- HfPtCu (Cmcm), compare: elements: RPBE Eg (RPBE) 0.00 eV
- Tl2Hg3Se4 (C2/c), compare: mixture: RPBE Eg (RPBE) 1.86 eV; vs expt.: optical gap 1.57 eV (at an unstated temperature)
- tetragonal TiH2, compare: elements: RPBE Eg (RPBE) 0.00 eV; vs expt.: TiH2 (phase not stated): band gap 0 eV (a metal, no gap)
- Y3Au3Sb4 (I-43d), compare: elements: RPBE Eg (RPBE) 0.58 eV
- NaCu3O4 (Pm-3n), compare: mixture: RPBE Eg (RPBE) 0.00 eV
- Ta3WC3 (R3m), compare: mixture: RPBE Eg (RPBE) 0.00 eV
- BiCuOTe (P4/nmm), compare: mixture: RPBE Eg (RPBE) 0.00 eV; vs expt.: band gap 0.4 eV (optical measurement)
- Pr3MgBi5 (P63/mcm), compare: mixture: RPBE (remark: 4f levels left out) Eg (RPBE) 0.00 eV